{"formula": "CaB₂HfO₆", "sg": "R3̄c", "xc": "TASK", "computed direct gap E_g,dir [eV]": 6.686}
{"formula": "Li₃Cs₂I₅", "sg": "C2/m", "case": "pressure: 8 GPa", "xc": "mTASK", "computed direct gap E_g,dir [eV]": 5.760}
{"formula": "Hg₃BeMg₂Te₆", "sg": "P3m1", "xc": "DFT-HSE06", "computed direct gap E_g,dir [eV]": 0.745}
{"formula": "MgCd4Hg3Te8", "sg": "P3m1", "xc": "HISS", "computed direct gap E_g,dir [eV]": 1.056}
{"formula": "Au₂InAsS₄", "sg": "P1", "case": "constrained to the InAu₂AsSe₄ lattice", "xc": "DFT-HSE06", "computed direct gap E_g,dir [eV]": 2.285}
{"formula": "Sb2Se3", "sg": "P-1", "case": "on the lattice of Sb2S3", "xc": "HSE06+D3(BJ)", "computed direct gap E_g,dir [eV]": 1.564, "measured": "unstrained Sb2Se3 (orthorhombic, Pnma): smallest direct gap 1.17 eV (298 K)"}
{"formula": "Al4P2AsSb", "sg": "Pmm2", "xc": "DFT-HSE06", "computed direct gap E_g,dir [eV]": 1.332}
{"formula": "Cd₂OS", "sg": "P3m1", "case": "pressure: 0.5 GPa", "xc": "r2SCANh", "computed direct gap E_g,dir [eV]": 0.496}
{"formula": "KrCl₂", "sg": "P4₂/mnm", "xc": "DD-r2SCANH", "computed direct gap E_g,dir [eV]": 7.768}
{"formula": "AlB3N4", "sg": "P-4m2", "xc": "DFT-HSE06", "computed direct gap E_g,dir [eV]": 4.913}
{"formula": "Be3ZnS3Se", "sg": "P3m1", "xc": "BLYP+U", "computed direct gap E_g,dir [eV]": 3.226}
{"formula": "pyrite-type SnO2", "sg": "Pa-3", "xc": "MS1", "computed direct gap E_g,dir [eV]": 1.378, "measured": "SnO2 (rutile, P42/mnm): band gap 3.5 eV"}
{"formula": "AlLi₂BS₄", "sg": "I4̄", "xc": "DD-RSH-CAM", "computed direct gap E_g,dir [eV]": 4.825}
{"formula": "NbLi₂AsO₆", "sg": "R3̄", "xc": "r2SCANh", "computed direct gap E_g,dir [eV]": 4.567}
{"formula": "Al₂GaInP₄", "sg": "Cm", "case": "under biaxial strain of -4.5% in the (001) plane, other dimensions fixed", "xc": "DFT-r2SCAN", "computed direct gap E_g,dir [eV]": 1.975}
{"formula": "rhombohedral NbKO₃", "case": "(101̄0) plane strained biaxially by +0.5%", "xc": "GLLB-SC", "computed direct gap E_g,dir [eV]": 5.239}
{"formula": "ZnRuK₂C₆N₆", "sg": "Fm3̄m", "xc": "DFT-HSE06", "computed direct gap E_g,dir [eV]": 5.328}
{"formula": "Ag6N2O6SeS", "sg": "R3", "xc": "MN12-SX", "computed direct gap E_g,dir [eV]": 2.362}
{"formula": "CaCl4", "sg": "P-1", "xc": "DFT-HSE06", "computed direct gap E_g,dir [eV]": 4.003}
{"formula": "SrAl2S4", "sg": "I422", "xc": "QSGW", "computed direct gap E_g,dir [eV]": 6.099}
{"formula": "Cu2ZnI4", "sg": "I-42m", "case": "+2% uniaxial strain along [100]", "xc": "DFT-HSE06", "computed direct gap E_g,dir [eV]": 3.086, "measured": "Cu2ZnI4 (I-42m): band gap 3.1 eV (film, optical absorption)"}
{"formula": "WAl₂O₆", "sg": "P3̄1m", "case": "pressure: 10 GPa", "xc": "SCAN", "computed direct gap E_g,dir [eV]": 3.351}
{"formula": "AlGa₃P₃N", "sg": "R3m", "xc": "HISS+SOC", "computed direct gap E_g,dir [eV]": 1.304, "directionally averaged hole effective mass (harmonic mean) [m0]": 0.297}
{"formula": "Zn₂CdMg₂Te₅", "sg": "R3m", "xc": "DFT-HSE06", "computed direct gap E_g,dir [eV]": 2.091}
{"formula": "sphalerite (ZnS)", "case": "+2% uniaxial strain parallel to [001]", "xc": "DFT-PBEsol", "computed direct gap E_g,dir [eV]": 2.029, "measured": "unstrained ZnS (β, F-43m): band gap 3.6 eV (0 K)"}
{"formula": "AlGeTe₃", "sg": "P3̄1m", "case": "constrained to the AlSiTe₃ lattice", "xc": "DD-r2SCANH+SOC", "computed direct gap E_g,dir [eV]": 1.481}
{"formula": "Sr4Te2BrCl3", "sg": "Cm", "xc": "DD-r2SCANH", "computed direct gap E_g,dir [eV]": 4.870}
{"formula": "NaY2AgSe4", "sg": "P2/m", "case": "at 4 GPa", "xc": "DFT-PBEsol", "computed direct gap E_g,dir [eV]": 1.686}
{"formula": "Al₅InP₃N₃", "sg": "P3m1", "xc": "DFT-HSE06", "computed direct gap E_g,dir [eV]": 0.162}
{"formula": "CdMg₃TeS₃", "sg": "R3m", "case": "+1% uniaxial strain parallel to [112̄0]", "xc": "DFT-PBEsol", "computed direct gap E_g,dir [eV]": 1.577}
{"formula": "HfLa₂O₅", "sg": "Cmcm", "xc": "HSEsol+SOC", "computed direct gap E_g,dir [eV]": 5.002}
{"formula": "B2NP", "sg": "P-4m2", "case": "+2% biaxial strain in the (001) plane", "xc": "DFT-HSE06", "computed direct gap E_g,dir [eV]": 1.473}